* NaPtGe2As [I4mm]: r2SCAN calculated band gap 0.0 eV
* potassium palladium arsenide (K2PdAs2) [Cmcm, no. 63]: HSE06 calculated band gap 1.6 eV
* B33 TiNi [Cmcm]: r2SCAN calculated band gap 0.0 eV [measured: TiNi (austenite, Pm-3m): band gap = 0 eV (metallic, no gap)]
* Tb7MnI12 [R-3]: r2SCAN (remark: 4f levels left out) calculated band gap 0.4 eV
* HfV2O7 [Pa-3]: HSE06 calculated band gap 4.1 eV
* 1T-PdS2: optB86b-vdW calculated band gap 0.0 eV [measured: PdS2 (Pbca): band gap = 0.8 eV (powder, upper end of quoted experimental range 0.7-0.8 eV)]
* cubic Laves phase HfMo2: r2SCAN+rVV10 calculated band gap 0.0 eV [measured: HfMo2 (hP24 (Ni2Mn type), P63/mmc): band gap = 0 eV (a metal, no gap)]
* lutetium indium oxide (Lu4In2O9) [P-3c1, no. 165]: HSE06 calculated band gap 4.7 eV